Computed values

Compound  Space group  System  Method  Mean atomic volume [Å^3/atom]  expt.
cobalt aluminum oxide (CoAlO<sub>3</sub>)  No. 194  -  DFT-r2SCAN  8.9  -
Zr<sub>3</sub>BN<sub>5</sub>  No. 14  -  DFT-r2SCAN  12.3  -
gallium selenide (GaSe)  No. 82  -  vdW-DF-cx  22.6  GaSe (P63/mmc): volume = 24.24 Å³/atom (diffraction)
Ga6B  P1  -  DFT-r2SCAN  17.6  -
indium niobium oxide (In<sub>2</sub>NbO<sub>5</sub>)  No. 7  -  DFT-r2SCAN  13.7  -
Hf<sub>3</sub>P<sub>2</sub>S<sub>3</sub>  No. 166  -  r²SCAN+rVV10  21.9  -
strontium phosphide (Sr<sub>5</sub>P<sub>3</sub>)  No. 166  -  DFT-r2SCAN  31.3  -
magnesium tantalum nitride (MgTaN<sub>2</sub>)  No. 51  spin-paired calculation  DFT-r2SCAN  10.3  -